First-principles data

monoclinic In<sub>3</sub>Al<sub>2</sub>BP<sub>6</sub> (Cm) by AM05 → heat of formation -0.18 eV atom⁻¹
ReTe2 (Pa-3) by rev-vdW-DF2 → calculated density 10.49 g/cm^3, average nearest-neighbor distance 2.694 Å, unit cell dimension a 6.537 Å, minimum pair distance r<sub>min</sub> around Re sites 2.694 Å; vs lab value: ReTe2 (orthorhombic, Pbca): density = 9.712 g/cm³ (X-ray density)
rhombohedral Ti<sub>2</sub>NbMoC<sub>4</sub> (R3m) by PET-OMat-S (machine-learned potential) → heat of formation -0.58 eV atom⁻¹
Re2Fe21C6 (Fm-3m) by DFT-PBE → heat of formation 0.03 eV atom⁻¹
trigonal Ge<sub>2</sub>SbAlTe<sub>5</sub> (P3m1), under biaxial strain of +2% in the (0001) plane, other dimensions fixed by r²SCAN0 → theoretical smallest direct gap 1.325 eV
cubic cesium germanium tribromide (CsGeBr<sub>3</sub>) (Pm-3m), same cell size and shape as CsSnBr<sub>3</sub> by DFT-PBEsol → CBM effective mass 0.18 m_e
TaW (Cmmm), +3% uniaxial strain along [100], other dimensions held by DFT-PBEsol → average nearest-neighbor distance 2.797 Å, minimum first-shell coordination distance d<sub>min</sub> of W 2.797 Å, maximum first-shell bond length around tungsten 2.817 Å
4H-Ag (P63/mmc), started as P63/mmc by DFT-PBE → volume per atom 17.8 A^3/atom; vs lab value: volume = 18.04 Å³/atom (diffraction)
orthorhombic indium(I) chloride (InCl) (Cmcm) by r²SCAN+rVV10 → volume per atom 28.1 A^3/atom; vs lab value: InCl (P213): volume = 29.56 Å³/atom (diffraction)
orthorhombic ordered Ge<sub>0.5</sub>Si<sub>0.5</sub>O<sub>2</sub> (Cmmm), +0.8% (001) biaxial strain by DFT-PBEsol → volume per atom 8.7 A^3/atom
trigonal ordered Ga<sub>0.5</sub>Al<sub>0.5</sub>N (P3m1) by DFT (r2SCAN) → theoretical smallest direct gap 3.386 eV
TiSeTe, two-dimensional crystal by PW91 (remark: doubtful) → VBM depth below vacuum 5.33 eV
SnSiGe2 (P-4m2) by DFT-PBE → lowest optical-branch frequency at the BZ center (negative for an imaginary mode) 49.39 cm-1
Ge3Si2C (P3m1), -1.5% biaxial strain in the (0001) plane, other dimensions held by GFN1-xTB (tight binding) → DOS within ~0.2 eV of E<sub>F</sub> 0.095 states/eV per atom, total energy per atom referenced to zero strain 5.458 meV/atom, average in-plane stress (tensile positive) -3.046 GPa
Fe3RhCo2 (Pmma), +1.6% uniaxial strain along [001] by DFT-PBE → volume per atom 12.3 A^3/atom
SiGe2N4 (P21/m), at 12 GPa by HSE06@PBE → theoretical band gap 5.04 eV
tetragonal zirconium orthosilicate (ZrSiO<sub>4</sub>) (I-4m2) by GW (G₀W₀@PBE) → theoretical band gap 5.28 eV; vs lab value: ZrSiO4 (phase not stated): band gap = 6.5 eV (approximate)
orthorhombic ordered Sn<sub>0.5</sub>Ge<sub>0.5</sub>Te (Imma) by PET-OMAD-S (machine-learned potential) → volume per atom 28.3 A^3/atom
face-centered cubic gold by DFT (LDA) → bulk modulus K 178 GPa; vs lab value: bulk modulus = 171 GPa (isothermal)
monoclinic IrNi<sub>3</sub>Ge<sub>2</sub>Si<sub>2</sub> (Pm) by revPBE → heat of formation -0.42 eV atom⁻¹
orthorhombic hafnium orthosilicate (HfSiO<sub>4</sub>) (Cmmm), under biaxial strain of -3% in the (001) plane, other dimensions fixed by GW (G₀W₀@PBE) → theoretical smallest direct gap 4.046 eV
gallium(II) telluride (GaTe), two-dimensional crystal by DFT (r2SCAN) → VBM depth below vacuum 5.52 eV
tetragonal Ta<sub>4</sub>VC<sub>5</sub> (I4/mmm) by PET-OMAD-S (machine-learned potential) → volume per atom 10.6 A^3/atom
monoclinic TaNb<sub>5</sub>N<sub>6</sub> (Cm) by DFT (r2SCAN) → average of the 6 shortest interatomic distances from the N site 2.233 Å
rock-salt lithium bromide by DFT-PBEsol → heat of formation -1.68 eV atom⁻¹; vs lab value: formation enthalpy = -350.9 kJ/mol, or -1.818 eV/atom (298 K)
cubic InPb (Pm-3m) by PBEsol+SOC → theoretical band gap 0.00 eV; vs lab value: InPb (phase not stated): band gap = 0 eV (a metal, no gap)
hexagonal close-packed palladium by GFN1-xTB (tight binding) → lowest optical-branch frequency at the BZ center (negative for an imaginary mode) 60.39 cm-1
monoclinic TiNbN<sub>2</sub> (C2/m) by DFT (r2SCAN) → heat of formation -1.54 eV atom⁻¹
BiI (F-43m) by LDA (VWN) → DOS at the Fermi level 1.150 states/eV per atom, Fermi velocity averaged over the Fermi surface 3.560 10⁵ m/s
orthorhombic CoPt<sub>2</sub>NiAl<sub>4</sub> (Amm2), +1.5% (001) biaxial strain by DFT-PBE → DOS within ~0.2 eV of E<sub>F</sub> 0.503 states/eV per atom
TiFe3O6 (R3), -1% biaxial strain in the (0001) plane by DFT (LDA) → magnetic moment per atom 0.40 μ_B/atom
orthorhombic Ge<sub>3</sub>SnZr<sub>2</sub>O<sub>9</sub> (Cmmm), external pressure of 12 GPa by DFT-PBEsol (remark: doubtful) → m<sub>h</sub>* (harmonic average over directions) 1.386 m_e